First-principles data

Calculations on MgSc2Fe [P4/mmm] (+2% biaxial strain in the (001) plane) with TM yield a volume of 19.3 Å³ per atom.
Calculations on WRu5Si4 [#123] with HSE06 yield a volume of 12.6 Å³ per atom.
Calculations on In7GaTe3Se5 [#156] ((0001) biaxial strain, ε = -1.5%) with r2SCAN+D3(BJ) yield a volume of 30.7 Å³ per atom.
With PBEsol, we obtain for HfGa2-type TiAl2 ((100) biaxial strain, ε = -1.6%) a volume of 15.2 Å³ per atom. Experimentally, unstrained TiAl2 (Cmmm) has a volume of 16.09 Å³/atom (diffraction).
Calculations on CaScCu2Ge2 [#164] with PBEsol yield a volume of 17.8 Å³ per atom.
Calculations on ordered Cd0.5Mg0.5Se [#59] with rev-vdW-DF2 yield a volume of 27.0 Å³ per atom.
Calculations on GaVO4 [Cmmm] with r²SCAN yield a volume of 9.8 Å³ per atom.
With HISS, we obtain for MoNiAg2Al6 [#38] (at a pressure of 3 GPa) a volume of 14.6 Å³ per atom.
With PBEsol, we obtain for Fe2Al9 [P21/c] a volume of 15.0 Å³ per atom.
With r²SCAN, we obtain for Cs2LiInCl6 [#225] a volume of 27.6 Å³ per atom. Experimentally, Cs2LiInCl6 (R-3m) has a volume of 28.02 Å³/atom (diffraction).
Calculations on ε-TiO with HSE06 yield a volume of 10.1 Å³ per atom. In the lab, TiO (Fm-3m) shows a volume of 9.11 Å³/atom (diffraction).
With PET-OMat-S (machine-learned potential), we obtain for BiO2 [P42/mnm] a volume of 16.0 Å³ per atom. When BiO2 (P21/m) is measured, the volume is 23.80 Å³/atom (298 K, diffraction).
Calculations on LaSO [Cmce] with HSE06 yield a volume of 19.4 Å³ per atom. In experiments on it, the volume is 19.43 Å³/atom (diffraction).
Calculations on Ca8CuNi3 [#6] with PET-OMat-S (machine-learned potential) yield a volume of 28.9 Å³ per atom.
With PET-OMAD-S+D3(BJ) (machine-learned potential), we obtain for C6H3Cl3 [C2/c] a volume of 13.8 Å³ per atom.
With SevenNet-0 (machine-learned potential), we obtain for La6In2AlGe [F222] a volume of 31.1 Å³ per atom.